{"compound": "thallium lead trichloride (TlPbCl₃)", "space_group": "Cmcm", "method": "r2SCAN+rVV10", "static dielectric constant κ": 19.4}
{"compound": "LiTl₄F₅", "space_group": "I4/m", "method": "DFT-r2SCAN", "static dielectric constant κ": 22.9}
{"compound": "lanthanum sulfobromide (LaSBr)", "space_group": "Pnma", "method": "DFT-r2SCAN", "static dielectric constant κ": 16.6}
{"compound": "lanthanum oxytelluride (La₂O₂Te)", "space_group": "I4/mmm", "method": "DFT-r2SCAN", "static dielectric constant κ": 21.4}
{"compound": "calcium monoaluminate-II", "method": "DFT-HSE06", "static dielectric constant κ": 10.3}
{"compound": "SiAsBr", "space_group": "P2₁/m", "method": "r2SCAN+rVV10", "static dielectric constant κ": 7.2}
{"compound": "potassium hafnium fluoride (K₂HfF₆)", "space_group": "C2/c", "method": "DFT-r2SCAN", "static dielectric constant κ": 7.7}
{"compound": "TlGe₂SbSe₆", "space_group": "P1", "method": "r2SCAN+rVV10", "static dielectric constant κ": 18.8}
{"compound": "TlReO4", "space_group": "Cmc21", "method": "DFT-r2SCAN", "static dielectric constant κ": 10.2}
{"compound": "NaTi₂N₃", "space_group": "P3̄m1", "method": "DFT-PBEsol", "static dielectric constant κ": 76.7}
{"compound": "LaBi₂O₄Cl", "space_group": "P4/mmm", "method": "r2SCAN+rVV10", "static dielectric constant κ": 29.7}
{"compound": "BaCuF₄", "space_group": "Cmc2₁", "method": "PBEsol+U", "static dielectric constant κ": 12.8}
{"compound": "LaPS4", "space_group": "I41/acd", "method": "r2SCAN+rVV10", "static dielectric constant κ": 9.5}
{"compound": "Li₂PdBr₆", "space_group": "P3̄1m", "method": "r2SCAN+rVV10", "static dielectric constant κ": 6.9}
{"compound": "Ba₂ScO₃F", "space_group": "I4mm", "method": "DFT-r2SCAN", "static dielectric constant κ": 17.9}
{"compound": "KSbSe₂", "space_group": "C2/c", "method": "r2SCAN+rVV10", "static dielectric constant κ": 16.6}
{"compound": "eulytine (bismuth orthosilicate)", "method": "DFT-r2SCAN", "static dielectric constant κ": 15.5, "measured": "static permittivity = 13.7 (eulytite, single crystal, 298 K)"}
{"compound": "Na₂NbWO₅N", "space_group": "Pc", "method": "DFT-r2SCAN", "static dielectric constant κ": 51.2}
{"compound": "AgAuBr₄", "space_group": "I4/mcm", "method": "r2SCAN+rVV10", "static dielectric constant κ": 12.4}
{"compound": "Rb2MoSe4", "space_group": "Pnma", "method": "r2SCAN+rVV10", "static dielectric constant κ": 8.1}
{"compound": "SrY2O4", "space_group": "Pnma", "method": "DFT-r2SCAN", "static dielectric constant κ": 18.7, "measured": "static permittivity = 15.4 (polycrystal, microwave measurement at 11 GHz)"}
{"compound": "Ba2HfTiO6", "space_group": "Fm-3m", "method": "DFT-PBEsol", "static dielectric constant κ": 84.7, "measured": "BaHf0.5Ti0.5O3 (alloy, amorphous): static permittivity = 18 (film, at 100 kHz, as deposited at 400 C, approximate, capacitance-voltage)"}
{"compound": "Ba₂Sn", "space_group": "Fm3̄m", "method": "DFT-HSE06", "static dielectric constant κ": 14.8}
{"compound": "sodium hexafluorostannate(IV) (Na₂SnF₆)", "space_group": "I4/m", "method": "r2SCAN+rVV10", "static dielectric constant κ": 3.3}